Computed values

* C15 ZrV2 (space group Fd-3m): PET-OMat-S (machine-learned potential) volume per atom 16.5 Å³/atom; vs measured: volume 17.09 Å³/atom (diffraction)
* antiperovskite Fe₃RhN (space group Pm-3m, no. 221), +0.5% biaxial strain parallel to (001): MACE-MPA-0 (machine-learned potential) energy difference ΔE with respect to the unstrained lattice 0.440 meV atom⁻¹, average in-plane normal stress (+ tensile, − compressive) 1.214 GPa